Simulation summary

Formula  Symmetry  System  Functional  Remark  Result  experiment
GaAs  #166  -  GFN1-xTB (tight binding)  -  average volume per atom 25.5 Å³/atom  GaAs (F-43m): volume = 22.59 Å³/atom (diffraction)
CSi7  #115  -  GFN1-xTB (tight binding)  -  Θ_D (elastic) 606.7 K  -
cubic SrWO3  -  -  PET-OMAD-S (machine-learned potential)  -  Hill shear modulus 60.05 GPa; E_Hill 164.2 GPa; elastic constant C11 377.5 GPa; elastic constant C12 119.6 GPa; elastic constant C44 33.96 GPa; Poisson's ratio (Hill) 0.367  -
Pt2AgCu5  #65  biaxial ε_∥ = +1.5%, (010) plane  PBE  doubtful  density of states within about 0.2 eV of the Fermi energy 0.362 states/eV per atom  -